Simulation summary

DFT-LDA gives InPd4BiSb2 in P1 an electronic density of states near the Fermi level (within about 0.4 eV) of 0.448 states/eV per atom.
r2SCAN meta-GGA gives MoRh4 in I4/mmm an atomic volume of 14.1 Å³/atom.
PET-OMat-S (machine-learned potential) predicts that ordered Hg₀.₁₂₅Zn₀.₈₇₅S₀.₇₅Se₀.₂₅ in P3m1 has a Hill shear modulus of 28.84 GPa, a modulus of elasticity (Hill average) of 74.85 GPa, a C11 of 100.1 GPa, a C12 of 45.20 GPa, a C13 of 36.14 GPa and a C33 of 120.5 GPa.
HSE06+D3(BJ) predicts that AuAgBr5 in C2/m (-1.6% biaxial strain in the (100) plane) has a computed band gap of 0.00 eV.
HISS gives Nb1 O4 V1 in Pmn2₁ a net spin moment of 0.33 μ_B/atom.
DFT (PBEsol) gives wurtzite-stannite Ag₂HgSnSe₄ (-2% uniaxial strain along [001]) an energy relative to the unstrained structure of 2.026 meV per atom and a uniaxial normal stress (compression negative) of -1.156 GPa.
DFT (PBEsol) predicts that C₄H₇I₂NS₂ in Cc has an atomic volume of 15.4 Å³/atom. In the lab, it shows a volume of 15.58 Å³/atom (293 K, diffraction).
DFT-LDA gives Al2 Cr1 Fe5 in I4/mmm (+2.4% uniaxial strain along [001], other dimensions held) an electronic density of states near the Fermi level (within about 0.2 eV) of 0.988 states/eV per atom, a spin polarization near E_F of 29.37 %, a maximum site-projected spin moment of 2.033 Bohr magnetons, an E_MCA (positive: easy axis, negative: easy plane) of -0.003 meV per atom, a magnetocrystalline anisotropy energy density (positive for an easy axis) of -0.048 MJ/m³ and a μ_orb of the most magnetic element of 0.020 Bohr magnetons.